DFT results

crystal	symmetry	system	measured	method	calculated energy gap [eV]
boron nitride (BN)	P-6m2, no. 187	-	optical gap = 6.04 eV (deep-UV cryogenic micro-photoluminescence of the exciton)	GW (G₀W₀@PBE)	5.95
CuIn<sub>2</sub>O<sub>4</sub>	Fd-3m, no. 227	-	-	LDA+U	0.00
ordered Mg<sub>0.5</sub>Cd<sub>0.5</sub>Se<sub>0.25</sub>Te<sub>0.75</sub>	Fmm2, no. 42	+2.4% (001) biaxial strain, out-of-plane dimension fixed	-	HSE06@PBE	1.99
GaAlSb2	R3m	-	-	HSE06@PBE	0.89
LaAlTa<sub>2</sub>O<sub>8</sub>	C2, no. 5	(100) biaxial strain, ε = -1%	-	HSE06	4.93
Cd<sub>3</sub>STe<sub>2</sub>	Cm, no. 8	at 1 gigapascals	-	HSE06@PBE	1.00
ordered Rb<sub>1.5</sub>K<sub>1.5</sub>AuO	P-4m2, no. 115	-	-	revPBE+D3(BJ)	0.27
ordered Ti<sub>0.5</sub>Zr<sub>0.5</sub>O<sub>2</sub>	I4<sub>1</sub>/a, no. 88	-	Ti0.5Zr0.5O2 (alloy, Pbcn): band gap = 3.65 eV (diffuse reflectance at room temperature)	r²SCAN	3.59
rutile-type zinc fluoride	-	-	band gap = 7.0 eV	HSE06@PBE	5.94
TaWO4	P-421m	-	-	LAK	0.00
CaCdF<sub>4</sub>	P4/mmm, no. 123	-	-	HSE06@PBE	6.08
InAuSb<sub>2</sub>	P3m1, no. 156	-	-	HSE03	0.00
YLuTa<sub>2</sub>O<sub>8</sub>	P2, no. 3	-	-	r²SCAN	4.50
AlYO<sub>3</sub>	P3m1, no. 156	-	-	PBE0@PBE	5.23
Mo<sub>5</sub>Ag<sub>2</sub>	Fmmm, no. 69	(001) biaxial strain, ε = -2.25%	-	GGA-PBEsol	0.00
ordered In<sub>0.625</sub>Al<sub>0.375</sub>N	P3m1, no. 156	-	-	HSE06@PBE	1.53